Q: What does r2SCAN give for KLaHf2O6 (I-42m) (remark: doubtful)?
A: The mean electron mass is 2.14 m_e.

Q: What does PBEsol+D3(BJ) give for Zn2STe (P-4m2) (-3% biaxial strain in the (001) plane)?
A: The computed band gap is 0.65 eV.
As measured, unstrained ZnS0.5Te0.5 (alloy) has a band gap of 2.36 eV.

Q: What does PBE+U give for NbFeNi2O6 (R3)?
A: The largest spin moment on one atom is 4.280 μB.

Task: estimate the PET-OMat-S (machine-learned potential) result for ordered Sc0.6In0.2Ga0.2N (Cm).
Answer: bulk modulus 183 GPa

Task: estimate the LDA (VWN) result for Co3GdB2 (P6/mmm).
Answer: density of states within about 0.2 eV of the Fermi level 0.558 states/eV per atom, spin polarisation near the Fermi level -1.99 % and largest spin moment on one atom 6.902 μB

Q: What does MACE-MPA-0 (machine-learned potential) give for Ti2WZrC4 (R-3m) ((0001) plane strained biaxially by -3%)?
A: The energy relative to the unstrained cell is 31.57 meV/atom and the mean in-plane stress, positive in tension is -16.06 GPa.

Q: What does Stillinger-Weber (force field) give for CdHgSe2 (P3m1) (+2.4% uniaxial strain along [1-100])?
A: The energy relative to the unstrained cell is 3.287 meV/atom and the uniaxial stress, positive in tension is 1.581 GPa.

Q: What does PBEsol+U give for MgCuO2 (P-6m2) (+2% biaxial strain in the (0001) plane) (remark: doubtful)?
A: The energy relative to the unstrained cell is 6.465 meV/atom.

Task: estimate the PBE result for a two-dimensional crystal of HfSSe.
Answer: ionization energy 5.68 eV

Q: What does PBEsol give for 4H-SiC (P63mc symmetry prior to optimization)?
A: The energy relative to the R3m structure is -0.12 meV/atom.

Task: estimate the PBE result for Co3La2Si2 (P21/c).
Answer: energy of formation -0.52 eV/atom

Task: estimate the PBEsol result for rutile TiO2 (P42/mnm) (remark: without LO-TO splitting).
Answer: top optical phonon 794 cm-1
Measurements on it find a highest zone-centre phonon of 826 cm⁻¹ (rutile, Raman).

Task: estimate the PBEsol result for RuOsB4 (Pmm2) ((001) plane strained biaxially by -1%).
Answer: volume 8.8 Å³/atom

Q: What does SevenNet-l3i5 (machine-learned potential) give for ordered Na0.5Li0.5YTe2 (Cm)?
A: The volume is 30.7 Å³/atom.

Task: estimate the PBE result for CsCl-type RuTi.
Answer: bulk modulus 215 GPa

Q: What does r2SCAN give for LaYTa2O8 (C2) (-0.75% biaxial strain in the (001) plane)?
A: The volume is 12.9 Å³/atom.

Task: estimate the MACE-MPA-0 (machine-learned potential) result for Al2YN3 (P3m1).
Answer: volume 13.1 Å³/atom

Task: estimate the PBE result for BiInGa2O6 (R-3) (R-3 order with 0% unlike pairs).
Answer: volume 13.7 Å³/atom

Task: estimate the LDA result for KHF2 (I4/mcm) (+1.5% [100] uniaxial strain).
Answer: lattice constant c 6.481 Å, density 2.659 g/cm³, mean distance to the nearest neighbour 1.519 Å, shortest distance from F to its first shell of neighbours 1.144 Å, longest distance from F to its first shell of neighbours 1.144 Å and mean transverse strain -0.490 %
Measurements on unstrained KHF2 (I4/mcm) find a density of 2.37 g/cm³. Measurements on unstrained KHF2 (tetragonal, I4/mcm) find a = 5.67, c = 6.81 Å.

Q: What does HSE06 give for a two-dimensional crystal of NiBr2 (uniaxial strain εyy = +2%, y in-plane and ⊥ shortest lattice vector)?
A: The net moment is 0.67 μB/atom.

Task: estimate the r2SCAN result for Y2O2Te (I4/mmm).
Answer: hole mass (harmonic mean over directions) 0.437 m_e

Task: estimate the AM05 result for Cu4GaTaO8 (I-4m2).
Answer: computed band gap 0.00 eV

Q: What does LDA give for ordered Mg0.4Zn0.6O (Imm2) (-2.25% biaxial strain in (001), no Poisson relaxation) (remark: doubtful)?
A: The hole mass (harmonic mean over directions) is 0.821 m_e.

Task: estimate the LDA result for Sn4Ni3 (C2/m) (at a pressure of 6 GPa).
Answer: density of states within about 0.2 eV of the Fermi level 0.371 states/eV per atom